Crystal & Space group & Theory & Result & measured \\
\hline
Mo$_{3}$VCuS$_{8}$ & P2$_{1}$/c, monoclinic & HSE06 hybrid DFT & computed smallest direct band-gap energy E$_{g}$,dir 1.17 eV & - \\
AuLuO$_{2}$ & P6$_{3}$/mmc, hexagonal & HSE06 hybrid DFT & computed smallest direct band-gap energy E$_{g}$,dir 3.55 eV & - \\
ordered Mg$_{0.3}$Zn$_{0.7}$F$_{2}$ & P2/m, monoclinic & HSE06 hybrid DFT & computed smallest direct band-gap energy E$_{g}$,dir 6.41 eV & - \\
PdZnLa$_{2}$O$_{6}$ & P2$_{1}$/c, monoclinic & HSE06 hybrid DFT & computed smallest direct band-gap energy E$_{g}$,dir 3.03 eV; computed band gap with SOC 2.99 eV; calculated density 7.29 g/cm³; energy above the convex hull of competing phases -6 meV/atom & - \\
W$_{8}$Sn$_{2}$Se$_{11}$S$_{12}$ & P$\bar{3}$, trigonal & HSE06 hybrid DFT & computed smallest direct band-gap energy E$_{g}$,dir 1.20 eV & - \\
VKRbSeO$_{5}$F & P2$_{1}$/c, monoclinic & HSE06 hybrid DFT & computed smallest direct band-gap energy E$_{g}$,dir 4.89 eV; computed band gap with SOC 4.81 eV & - \\
Cs$_{10}$As$_{2}$S$_{3}$ & P4/mmm, tetragonal & HSE06+D3 & computed smallest direct band-gap energy E$_{g}$,dir 0.96 eV; computed band gap with SOC 0.64 eV; calculated density 4.34 g/cm³; energy above the convex hull of competing phases 133 meV/atom & - \\
HgCd3Ta4O14 & R-3m & HSE06 hybrid DFT & computed smallest direct band-gap energy E$_{g}$,dir 3.73 eV; calculated density 8.74 g/cm³; energy above the convex hull of competing phases -2 meV/atom & - \\
Ba3Si2O7 & C2/c & HSE06 hybrid DFT & computed smallest direct band-gap energy E$_{g}$,dir 5.90 eV & - \\
zinc metaarsenite (ZnAs$_{2}$O$_{4}$) & P4$_{2}$/mbc, tetragonal & HSE06 hybrid DFT & computed smallest direct band-gap energy E$_{g}$,dir 4.26 eV; computed band gap with SOC 4.19 eV & - \\
TiZr$_{2}$Ba$_{2}$O$_{8}$ & Cm, monoclinic & HSE06 hybrid DFT & computed smallest direct band-gap energy E$_{g}$,dir 4.43 eV; computed band gap with SOC 4.17 eV & - \\
orthorhombic lanthanum iron oxide & Pnma, orthorhombic & HSE06 hybrid DFT & computed smallest direct band-gap energy E$_{g}$,dir 3.66 eV & - \\
Al$_{2}$CuLiSe$_{2}$S$_{2}$ & C2, monoclinic & HSE06 hybrid DFT & computed smallest direct band-gap energy E$_{g}$,dir 3.33 eV; calculated density 3.47 g/cm³; energy above the convex hull of competing phases 14 meV/atom & - \\
ZrGa$_{2}$Se$_{4}$ & P6$_{3}$/mmc, hexagonal & HSE06 hybrid DFT & computed smallest direct band-gap energy E$_{g}$,dir 1.88 eV; computed band gap with SOC 1.02 eV; calculated density 4.61 g/cm³; energy above the convex hull of competing phases 1 meV/atom & - \\
Cs2CuBi & Cmcm & r2SCAN+rVV10 & computed smallest direct band-gap energy E$_{g}$,dir 1.20 eV & - \\
Ca$_{3}$SbAs & Pnma, orthorhombic & HSE06 hybrid DFT & computed smallest direct band-gap energy E$_{g}$,dir 1.66 eV; computed band gap with SOC 1.57 eV & - \\
Na$_{2}$SbAsO$_{6}$ & Imma, orthorhombic & HSE06 hybrid DFT & computed smallest direct band-gap energy E$_{g}$,dir 3.24 eV & - \\
NiSnO3 & R-3 & r2SCAN+U & computed smallest direct band-gap energy E$_{g}$,dir 2.46 eV; computed band gap with SOC 2.43 eV & - \\
beta-gallium monosulfide & - & r2SCAN+rVV10 & computed smallest direct band-gap energy E$_{g}$,dir 2.24 eV & smallest direct gap 3.05 eV \\
CuLa$_{2}$LiO$_{2}$Te$_{2}$ & P$\bar{4}$m2, tetragonal & HSE06 hybrid DFT & computed smallest direct band-gap energy E$_{g}$,dir 2.74 eV & - \\
Sr$_{3}$Li$_{2}$GeTe$_{2}$ & P$\bar{3}$m1, trigonal & HSE06 hybrid DFT & computed smallest direct band-gap energy E$_{g}$,dir 0.78 eV; computed band gap with SOC 0.12 eV & - \\
enargite-type copper(I) tetrathiophosphate & - & HSE06 hybrid DFT & computed smallest direct band-gap energy E$_{g}$,dir 2.35 eV & - \\
PbTiO4 & C2/c & HSE06 hybrid DFT & computed smallest direct band-gap energy E$_{g}$,dir 2.89 eV; computed band gap with SOC 2.86 eV & - \\
Ti$_{11}$Zr$_{2}$Hf$_{2}$Cs$_{8}$GeO$_{35}$Te & P1, triclinic & HSE06 hybrid DFT & computed smallest direct band-gap energy E$_{g}$,dir 3.87 eV & - \\
AlGeSe & P$\bar{3}$m1, trigonal & HSE06+D3 & computed smallest direct band-gap energy E$_{g}$,dir 1.54 eV; computed band gap with SOC 0.97 eV; calculated density 4.24 g/cm³; energy above the convex hull of competing phases 14 meV/atom & - \\
orthorhombic CuAlBO₄ & Pnma & r2SCAN+U & computed smallest direct band-gap energy E$_{g}$,dir 1.99 eV & - \\
ordered LiMg$_{0.3}$Zn$_{0.7}$N & P$\bar{4}$m2, tetragonal & HSE06 hybrid DFT & computed smallest direct band-gap energy E$_{g}$,dir 2.17 eV & - \\
Zn3FeTa2N6 & P21 & HSE06 hybrid DFT & computed smallest direct band-gap energy E$_{g}$,dir 2.34 eV; computed band gap with SOC 2.24 eV & - \\
ordered ZnSn$_{0.5}$Ge$_{0.5}$As$_{2}$ & I$\bar{4}$, tetragonal & HSE06 hybrid DFT & computed smallest direct band-gap energy E$_{g}$,dir 0.88 eV & - \\
W$_{2}$LaSbO$_{9}$ & C2/c, monoclinic & HSE06 hybrid DFT & computed smallest direct band-gap energy E$_{g}$,dir 4.95 eV; computed band gap with SOC 4.86 eV & - \\
ordered CsSn$_{0.25}$Ge$_{0.25}$Si$_{0.5}$ & C2/c, monoclinic & HSE06 hybrid DFT & computed smallest direct band-gap energy E$_{g}$,dir 1.42 eV; computed band gap with SOC 1.40 eV & - \\
CeTe$_{2}$I$_{2}$ & C2/m, monoclinic & HSE06 hybrid DFT & computed smallest direct band-gap energy E$_{g}$,dir 0.71 eV & - \\